formula & space group & system & method & remark & result & experiment \\
\hline
SnC (0 0 1) surface & Pnnm & 5.3-Å-thick slab & GGA-PBE & - & E_vac − EF 4.35 eV & - \\
ordered Mg0.5Zn0.5O & P3m1 & Ga replacing Zn (Ga_Zn) (site 3 of 3), 16.7% Ga substitution & PBEsol+U & doubtful & net spin magnetic moment per cell 0.152 μB; largest local spin magnetic moment μ_spin 0.043 μB & - \\
1T-SnSe2 & - & - & MS2 & doubtful: it includes the strain energy of another functional's geometry & ΔEf -0.40 eV per atom & formation enthalpy = -124.7 kJ/mol (298 K) \\
TiTaVMoSi8 & Pmm2 & - & GGA-PBE & - & mean nearest-neighbour (NN) distance of vanadium for a coordination number of 8 2.559 Å & - \\
WMoCuAl5 & P4/mmm & neutral Cu vacancy, 32-atom cell & WC & - & D(E) averaged from about 0.4 eV below to about 0.4 eV above EF 0.211 states/eV per atom & - \\
Ga2AsCl & Pmn21 & (010) surface, 8.4 Å film & PBE+D4 & doubtful: the cell's symmetry or starting geometry may have kept it from a lower structure & surface energy σ 0.86 J m⁻² & - \\
ordered In0.5Al0.5As0.5Sb0.5 & Pm & - & GGA-PBE & - & ΔEf -0.21 eV per atom & - \\
HfPt2Se2S3Te & Cm & - & PBE+D3(BJ) & - & ΔEf -0.67 eV per atom & - \\
MgCd2In2SiO8 & Cm & - & GGA-PBE & - & ΔEf -1.76 eV per atom & - \\
orthorhombic SnSe & Pnma & 2D sheet, 4-layer slab & HSE06@PBE & - & calculated Eg^dir 1.313 eV & bulk SnSe (orthorhombic layered Pmcn, Pnma): smallest direct gap = 1.05 eV (300 K, polarised white-light reflection/transmission) \\
FeMo3 & Fm-3m & - & SevenNet-0 (machine-learned potential) & - & ΔEf 0.14 eV per atom & - \\
SeS3 & P3121 & - & r²SCAN+D3(BJ) & doubtful: it includes the strain energy of another functional's geometry & ΔEf -0.02 eV per atom & - \\
ordered MoS1.25Te0.75 & P3m1 & neutral vacancy on the S sublattice (V_S) (site 4 of 5), 36-atom supercell, elemental reference states & r²SCAN & doubtful: it includes the strain energy of another functional's geometry & ΔEf 3.37 eV & - \\
Nb2MoN3 & P-6m2 & B replacing N (B_N) (next to 3 Mo and 3 Nb), 1 out of 12 & GGA-PBE & - & D(E) averaged from about 0.4 eV below to about 0.4 eV above EF 0.190 states/eV per atom & - \\
YOCl (1 0 1) surface & P4/nmm & 9.9-Å-thick slab & HSE06@PBE & - & electron affinity (EA) 1.70 eV & - \\
PbBr2 & Cmce & 2D sheet, 2-layer slab & r²SCAN+rVV10 & - & electron affinity (EA) 4.14 eV & - \\
GdNiSi (1 0 0) surface & P4/nmm & 8.0-Å-thick slab & GGA-PBEsol & - & largest local spin magnetic moment μ_spin 6.869 μB & - \\
RbMnTe2 (1 0 0) surface & I-4m2 & 6.5-Å-thick slab & AM05 & - & D(E) averaged from about 0.2 eV below to about 0.2 eV above EF 0.368 states/eV per atom; spin polarization around the Fermi energy 90.20 %; largest local spin magnetic moment μ_spin 4.520 μB & - \\
ordered W0.75Mo0.25S2 & P-6m2 & - & PBE+rVV10L & - & calculated largest gap near EF 0.822 eV; calculated E_gap (HOMO-LUMO) 0.822 eV & W0.75Mo0.25S2 (alloy, P63/mmc): optical gap = 1.9 eV (1 layer, reflectance contrast at room temperature) \\
B3P2As & I-4m2 & neutral vacancy on the B sublattice (V_B) (next to 4 P), 30-atom supercell, elemental reference states & GGA-PBEsol & doubtful & ΔEf 3.75 eV & - \\
TlBiF4 & P21 & neutral Tl on the Bi site (Tl_Bi), 24-atom supercell, elemental reference states & GGA-PBE & - & ΔEf 2.46 eV & - \\
Ba2BiPbO6 & C2/m & - & r²SCAN & - & D(E) averaged from about 0.4 eV below to about 0.4 eV above EF 0.090 states/eV per atom; energy of mixing ΔE_mix (reference states: BaBiO3 and BaPbO3, both in space group C2/m) -6.023 meV per atom & - \\
ordered W0.5Mo0.5SSe & Cm & neutral Mo on the W site (Mo_W) (next to 2 S and 4 Se), periodic cell with 24 atoms & GFN1-xTB (tight binding) & - & calculated largest gap near EF 0.944 eV; calculated E_gap (HOMO-LUMO) 0.944 eV & W0.5Mo0.5SSe (alloy, P63/mmc): optical gap = 1.74 eV (nanostructure, UV-Vis absorbance) \\
InAlO3 & R3c & neutral vacancy on the In sublattice (V_In), periodic cell with 40 atoms & GGA-PBEsol & - & net spin magnetic moment per cell 2.999 μB; largest local spin magnetic moment μ_spin 0.393 μB & - \\
Th2S3-type Ti2O3 (1 0 0) surface & - & 15.6-Å-thick slab & GGA-PBEsol & - & surface energy σ 1.57 J m⁻² & - \\
C & R-3m & 2D sheet, 3-layer slab & LDA & - & cleavage energy 0.13 J m⁻² & - \\
HfZrGe2O8 & I-4 & neutral Ge vacancy (site 2 of 2), 24-atom cell & r²SCAN & - & average displacement of first-nearest-neighbor atoms away from the defect site 0.126 Å; maximum atomic displacement in the host lattice 0.135 Å & - \\
rock-salt TiN (0 0 1) surface & Fm-3m & 8.4-Å-thick slab & r²SCAN & doubtful: it includes the strain energy of another functional's geometry & surface energy σ 1.49 J m⁻² & - \\
wurtzite GaP & P63mc & (11-20) surface, 3.8 Å film & GGA-PBEsol & - & ionization potential 5.80 eV & GaP (F-43m): ionisation energy = 6.01 eV \\
ordered Ga0.5Al0.5P0.5Sb0.5 (11-20) surface & R3m & 6.2-Å-thick slab & GGA-PBE & - & ionization potential 4.86 eV & - \\
ordered In0.75Ga0.25Te0.25Se0.75 & P3m1 & Sb replacing Te (Sb_Te), 1 out of 4 & HSE & doubtful & net spin magnetic moment per cell 0.500 μB; largest local spin magnetic moment μ_spin 0.113 μB & - \\
Al3PAs2 (11-20) surface & P3m1 & 4.0-Å-thick slab & vdW-DF-cx & - & ionization potential 5.65 eV & - \\